Simulation summary

[r²SCAN] LTT Nd₂NiO₄: modulus of elasticity in shear = 43 GPa, Young's modulus E = 117 GPa
[r2SCAN+rVV10] orthorhombic GeBrF [No. 62]: modulus of elasticity in shear = 12 GPa, Young's modulus E = 28 GPa
[r²SCAN] heazlewoodite-type trinickel diselenide: modulus of elasticity in shear = 54 GPa, Young's modulus E = 140 GPa
[r2SCAN+D4] rhombohedral CuSbS₃ [No. 148]: modulus of elasticity in shear = 22 GPa, Young's modulus E = 56 GPa
[r2SCAN+U] TlFeMo2O8 [P-3]: modulus of elasticity in shear = 18 GPa, Young's modulus E = 39 GPa
[r2SCAN+U] tetragonal Mg₃₀MnCrO₃₂ [No. 123]: modulus of elasticity in shear = 116 GPa, Young's modulus E = 283 GPa
[r²SCAN] cubic Laves phase HfMo₂: modulus of elasticity in shear = 71 GPa, Young's modulus E = 191 GPa
[r²SCAN] cubic cobalt(II,III) oxide [No. 227]: modulus of elasticity in shear = 90 GPa, Young's modulus E = 238 GPa [observed: shear modulus = 83.7 GPa (polycrystal, 295 K, resonant ultrasound spectroscopy), Young's modulus = 219 GPa (polycrystal, 295 K, resonant ultrasound spectroscopy)]
[r²SCAN] YZr3N4 [Cmmm]: modulus of elasticity in shear = 160 GPa, Young's modulus E = 393 GPa
[r2SCAN+rVV10] orthorhombic ErSeI [No. 59]: modulus of elasticity in shear = 17 GPa, Young's modulus E = 40 GPa
[r²SCAN] Sr2Ni3 [Cmce]: modulus of elasticity in shear = 26 GPa, Young's modulus E = 69 GPa
[r2SCAN+rVV10] rock-salt lead telluride: modulus of elasticity in shear = 28 GPa, Young's modulus E = 69 GPa [observed: shear modulus = 21.1 GPa (rock salt, ultrasonic sound velocity), Young's modulus = 56 GPa (cubic, polycrystal, 293 K)]
[r2SCAN+rVV10] orthorhombic BiInSe [No. 62]: modulus of elasticity in shear = 17 GPa, Young's modulus E = 42 GPa
[r²SCAN] trigonal BiCo₂O₆ [No. 162]: modulus of elasticity in shear = 87 GPa, Young's modulus E = 213 GPa
[r2SCAN+rVV10] rock-salt calcium oxide: modulus of elasticity in shear = 84 GPa, Young's modulus E = 204 GPa [observed: shear modulus = 81.2 GPa (lime, 298 K, isotropic average), Young's modulus = 200 GPa (ceramic)]
[r²SCAN] Hf2Se [P63/mmc]: modulus of elasticity in shear = 73 GPa, Young's modulus E = 184 GPa
[r²SCAN] tetragonal MnFeGa₂ [No. 123]: modulus of elasticity in shear = 65 GPa, Young's modulus E = 165 GPa
[r2SCAN+U] Fe2GeO4 [Fd-3m]: modulus of elasticity in shear = 65 GPa, Young's modulus E = 174 GPa
[r2SCAN+rVV10] monoclinic Ba₆Rh₂Ag [No. 12]: modulus of elasticity in shear = 6 GPa, Young's modulus E = 16 GPa
[r2SCAN+U] BaNi2(AsO4)2 [R-3]: modulus of elasticity in shear = 45 GPa, Young's modulus E = 112 GPa
[GGA-PBEsol] Na2Sr2Ag15 [R-3m]: modulus of elasticity in shear = 28 GPa, Young's modulus E = 75 GPa
[r²SCAN] monoclinic Rh₄Sn₃As [No. 6]: modulus of elasticity in shear = 47 GPa, Young's modulus E = 127 GPa
[r2SCAN+rVV10] tetragonal AgIn₂AsTe₂ [No. 119]: modulus of elasticity in shear = 17 GPa, Young's modulus E = 45 GPa
[r²SCAN] cubic Ti₃NbN₄ [No. 221]: modulus of elasticity in shear = 191 GPa, Young's modulus E = 474 GPa
[r2SCAN+rVV10] Ba2In2Se5 [Pbca]: modulus of elasticity in shear = 17 GPa, Young's modulus E = 44 GPa
[r²SCAN] trigonal Ru₃ZnSi₂ [No. 164]: modulus of elasticity in shear = 120 GPa, Young's modulus E = 313 GPa
[r²SCAN] ZrTi7N8 [Fm-3m]: modulus of elasticity in shear = 189 GPa, Young's modulus E = 465 GPa
[r²SCAN] SmPdZn [P-62m]: modulus of elasticity in shear = 28 GPa, Young's modulus E = 77 GPa
[r²SCAN] cubic Cu₃TiTe₄ [No. 215]: modulus of elasticity in shear = 14 GPa, Young's modulus E = 36 GPa
[r2SCAN+rVV10] hexagonal Sc₂InS [No. 194]: modulus of elasticity in shear = 52 GPa, Young's modulus E = 129 GPa
[r²SCAN] LiCrGeO4 [P4122]: modulus of elasticity in shear = 87 GPa, Young's modulus E = 218 GPa
[r2SCAN+U] orthorhombic U₃O₇F [No. 38]: modulus of elasticity in shear = 68 GPa, Young's modulus E = 181 GPa